Calculated properties

Task: estimate the PBE result for karrooite (MgTi2O5) in Cmcm (remark: doubtful: it includes the strain energy of another functional's geometry).
Answer: enthalpy of formation -2.96 eV atom⁻¹
In the lab, it shows a formation enthalpy of -2509 kJ/mol (298 K, NIST-JANAF thermochemical tables).

Q: What does LDA give for ZrTe$_{2}$ in #164?
A: The enthalpy of formation is -0.95 eV atom⁻¹.
In the lab, it shows a formation enthalpy of -294.1 kJ/mol (powder, 298.15 K, fluorine combustion calorimetry).

Q: What does r²SCAN give for ordered HfNiSi$_{0.75}$Ge$_{0.25}$ in #215 (remark: doubtful: it includes the strain energy of another functional's geometry)?
A: The enthalpy of formation is -0.84 eV atom⁻¹.

Task: estimate the LDA result for ordered WSe$_{1.5}$S$_{0.5}$ in #8 (remark: doubtful: it includes the strain energy of another functional's geometry).
Answer: enthalpy of formation -0.67 eV atom⁻¹

Task: estimate the LDA result for a sheet of 1T-SnSe2 in P-3m1 (1 layer) (remark: doubtful: it includes the strain energy of another functional's geometry).
Answer: enthalpy of formation -0.27 eV atom⁻¹

Q: What does r²SCAN give for antifluorite Be2B in Fm-3m (remark: doubtful: it includes the strain energy of another functional's geometry)?
A: The enthalpy of formation is 0.06 eV atom⁻¹.
Experimentally, Be2B (Fm-3m) has a formation enthalpy of -16.7 kcal/mol, or -0.241 eV/atom (298 K).

Q: What does vdW-DF-cx give for an isolated sheet of CdCl$_{2}$ in #166 (1 layer thick)?
A: The enthalpy of formation is -1.25 eV atom⁻¹.

Q: What does PET-OMat-S (machine-learned potential) give for AgBiS in #62?
A: The enthalpy of formation is -0.07 eV atom⁻¹.

Task: estimate the SevenNet-0 (machine-learned potential) result for Y$_{3}$AlO$_{6}$ in #36.
Answer: enthalpy of formation -3.46 eV atom⁻¹

Q: What does PET-OMat-S (machine-learned potential) give for NbWS4 in Cm (remark: doubtful: it includes the strain energy of another functional's geometry)?
A: The enthalpy of formation is -0.91 eV atom⁻¹.

Task: estimate the MACE-MPA-0 (machine-learned potential) result for ordered ZnIn$_{0.5}$Al$_{1.5}$O$_{4}$ in #8.
Answer: enthalpy of formation -2.40 eV atom⁻¹

Q: What does MACE-MPA-0 (machine-learned potential) give for Ti$_{5}$NiBPbSi in #6?
A: The enthalpy of formation is -0.43 eV atom⁻¹.

Q: What does PBEsol give for BaFe2Se3 in Pnma (remark: not the ground state)?
A: The enthalpy of formation is -0.80 eV atom⁻¹.

Task: estimate the AM05 result for Si$_{2}$CGe in #156 (remark: doubtful: it includes the strain energy of another functional's geometry).
Answer: enthalpy of formation 0.35 eV atom⁻¹

Q: What does PBEsol give for Te$_{2}$GeO$_{6}$ in #14?
A: The enthalpy of formation is -1.29 eV atom⁻¹.

Q: What does rVV10 give for an isolated sheet of PdTa$_{2}$S$_{5}$Se in #8 (1 layer thick) (remark: doubtful: it includes the strain energy of another functional's geometry)?
A: The enthalpy of formation is -0.79 eV atom⁻¹.

Task: estimate the PET-OMat-S+D3(BJ) (machine-learned potential) result for ordered GaTe$_{0.5}$Se$_{0.25}$S$_{0.25}$ in #8.
Answer: enthalpy of formation -0.45 eV atom⁻¹

Task: estimate the LDA result for TaMoSe$_{4}$ in #164 (remark: doubtful: it includes the strain energy of another functional's geometry).
Answer: enthalpy of formation -0.75 eV atom⁻¹

Q: What does RPBE give for ordered Ge$_{0.3}$Si$_{0.7}$ in #8 (remark: doubtful: it includes the strain energy of another functional's geometry)?
A: The enthalpy of formation is 0.03 eV atom⁻¹.

Task: estimate the PBEsol result for Hf$_{3}$GeSi$_{4}$O$_{16}$ in #1.
Answer: enthalpy of formation -2.83 eV atom⁻¹

Q: What does PBE give for ordered PbSe$_{0.6}$Te$_{0.4}$ in #12 (remark: doubtful: it includes the strain energy of another functional's geometry)?
A: The enthalpy of formation is -0.48 eV atom⁻¹.

Q: What does PET-MAD-S 1.6+D3(BJ) (machine-learned potential) give for Ga6TeSe3S2 in Cm?
A: The enthalpy of formation is -0.68 eV atom⁻¹.

Q: What does PBEsol give for hexagonal ZnTe in #186?
A: The enthalpy of formation is -0.38 eV atom⁻¹.
Experiment gives ZnTe (zincblende, F-43m) a formation enthalpy of -120.5 kJ/mol (298 K).

Task: estimate the PBE result for ordered KPt$_{2}$Se$_{1.5}$S$_{1.5}$ in #8.
Answer: enthalpy of formation -0.66 eV atom⁻¹